crystal & space group & system & method & remark & total magnetic moment per atom [μB/atom] & measured \\
\hline
SrBaRu$_2$O$_6$ & Fm-3m & - & GGA-PBE & doubtful & 0.36 & - \\
Mn$_2$Pb$_2$SnO$_8$ & C2 & - & PBE+U & - & 0.31 & - \\
MnCd$_2$Al & Fm-3m & - & PBE+SOC & - & 0.89 & - \\
Mn$_2$PCl & Cm & (001)-plane biaxial strain: +2.4% & r²SCAN & - & 0.00 & - \\
Li$_2$FeTe$_2$ & P-4m2 & (001)-plane biaxial strain: +1% & r²SCAN & not the ground state & 0.80 & - \\
ZrMo3Fe3Si6 & Cmm2 & at 20 GPa & GGA-PBEsol & not the ground state & 0.42 & - \\
SnCr2O4 & Ama2 & - & PBE+U & - & 0.86 & - \\
V2Te3 & R-3 & on the lattice of Cr2Te3 & HSE & - & 0.85 & - \\
Ir2RhCoAl4 & P4/mmm & - & r²SCAN & - & 0.07 & - \\
Ca2Mn2CuO5 & Cmmm & - & r²SCAN & - & 0.00 & - \\
FePt (iron platinum) & Pm-3m & - & GGA-PBEsol & not the ground state & 1.71 & FePt (P4/mmm): saturation moment per atom = 1.7 μB (magnetization) \\
EuMgGe & Pnma & - & PBE+U & - & 0.00 & - \\
CdCoF$_4$ & P4/mmm & - & r²SCAN & - & 0.00 & - \\
CaFeReO6 & Pc & - & PBE+U & - & 0.00 & - \\
MnTa$_2$Fe & P4/mmm & - & DFT-LDA & - & 0.15 & - \\
SrCaVO4 & I4mm & +4.5% shear strain between [001] and [110] & GGA-PBE & - & 0.12 & - \\